DFT results

DFT (LDA) gives MoBiAs (space group C2/m) a mean atomic volume of 21.6 Å^3/atom.

DFT-HSE06 gives Ba₂MgB₂S₆ (space group C2/m) a calculated electronic band gap of 2.73 eV.

DD-RSH-CAM+SOC gives wolframite-type scandium orthotantalate a calculated direct band gap of 7.115 eV.

PET-OMat-S+D3(BJ) (machine-learned potential) predicts that zinc orthosilicate-III (space group Pnma) has a mean atomic volume of 12.6 Å^3/atom. When Zn2SiO4 (R-3) is measured, the volume is 12.42 Å³/atom (diffraction).

DFT-HSE06 predicts that Nb₂Cr (space group I4/mcm) has a mean atomic volume of 16.2 Å^3/atom.

DFT-PBEsol predicts that Cs₂N₃Br (space group P4/mbm) has a lowest Γ-point phonon frequency excluding acoustic modes (imaginary reported as negative) of 40.50 cm^-1, an average electronic part of the relative permittivity of 2.941, a directionally averaged long-wavelength refractive index of 1.715 and an optical anisotropy Δn (ne − no) of -0.109.

DFT-r2SCAN predicts that MnP-type NiSi (space group Pnma) has a resistivity ρ at 300 K of 9.1 micro-ohm cm. Experimentally, it has a resistivity of 14 μΩ cm.

MACE-MPA-0 (machine-learned potential) gives CoB (space group Pnma) (+1.5% biaxial strain in the (010) plane) (remark: without LO-TO splitting) a maximum zone-center phonon frequency (no LO-TO splitting) of 687 cm^-1.

r2SCAN+SOC gives Pd3PtAg2S6 (space group P-3m1) a mean atomic volume of 18.6 Å^3/atom.

r2SCAN+D3(BJ) gives MgLa₂HfO₆ (space group R-3) a lowest Γ-point phonon frequency excluding acoustic modes (imaginary reported as negative) of -42.69 cm^-1, an average electronic part of the relative permittivity of 4.399, a directionally averaged long-wavelength refractive index of 2.097 and an optical anisotropy Δn (ne − no) of -0.095.

DFT-PBEsol predicts that ScAlN₂ (space group R-3m) (+2% biaxial strain in the (0001) plane) has an E_strain of 12.88 meV atom⁻¹ and an average in-plane stress (tensile positive) of 10.47 GPa.

DFT-PBEsol gives zinc orthogermanate (space group Imma) (on the lattice of Zn2ZrO4) (remark: without LO-TO splitting) a maximum zone-center phonon frequency (no LO-TO splitting) of 579 cm^-1. As measured, unstrained Zn2GeO4 (R-3) has a highest zone-centre phonon of 802 cm⁻¹ (micro-Raman).

N12 gives Rb₂KTlCl₄ (space group P2/m) (remark: without LO-TO splitting) a maximum zone-center phonon frequency (no LO-TO splitting) of 157 cm^-1.

DFT-r2SCAN gives SrMg₂TeO₆ (space group R-3) (remark: without LO-TO splitting) a maximum zone-center phonon frequency (no LO-TO splitting) of 749 cm^-1.

DFT-PBEsol gives RbK2ScCl6 (space group R-3) (+1% uniaxial strain along [11-20]) an E_strain of 0.177 meV atom⁻¹ and an axial stress under uniaxial loading (tensile positive) of 0.183 GPa.

HSE12 predicts that Mg₂ScNi₃ (space group P4/mmm) has a mean atomic volume of 14.4 Å^3/atom.

DFT-HSE06 gives RbScS₂ (space group P6₃/mmc) (on the lattice of CsScS2) a calculated direct band gap of 3.315 eV.

DFT-PBEsol gives Cu₂CdSiSeTe₃ (space group Cm) (-2% uniaxial strain along [100]) a lowest Γ-point phonon frequency excluding acoustic modes (imaginary reported as negative) of 41.60 cm^-1.

DFT-r2SCAN gives Mo2Al3 (space group C2/m) a density of states N(E) averaged over approximately EF ± 0.2 eV of 0.612 states/eV per atom, an orientationally averaged unscreened plasma frequency of 3.690 eV and a bulk resistivity × MFP, directional mean of 13.93 10⁻¹⁶ Ω m².

DFT (LDA) predicts that In₂B₃As₂Sb₃ (space group Imm2) has a density of states N(E) averaged over approximately EF ± 0.2 eV of 0.161 states/eV per atom.

DFT-r2SCAN gives AlBP₂ (space group Pmn2₁) (+0.8% uniaxial strain along [001]) a calculated electronic band gap of 0.89 eV.

DFT-HSE06 predicts that HfSi₅Mo₂Ru₄ (space group I4/mmm) has an enthalpy of formation of -0.60 eV/atom.

DFT-r2SCAN predicts that Ga₄Se₃S₅ (space group P1) (+1.2% biaxial strain in the (001) plane) has a lowest Γ-point phonon frequency excluding acoustic modes (imaginary reported as negative) of 52.44 cm^-1, an average electronic part of the relative permittivity of 6.220 and a directionally averaged long-wavelength refractive index of 2.494.

DFT-r2SCAN predicts that InGaBSb₃ (space group Cc) (remark: doubtful) has a conduction-band effective mass of 0.26 m₀.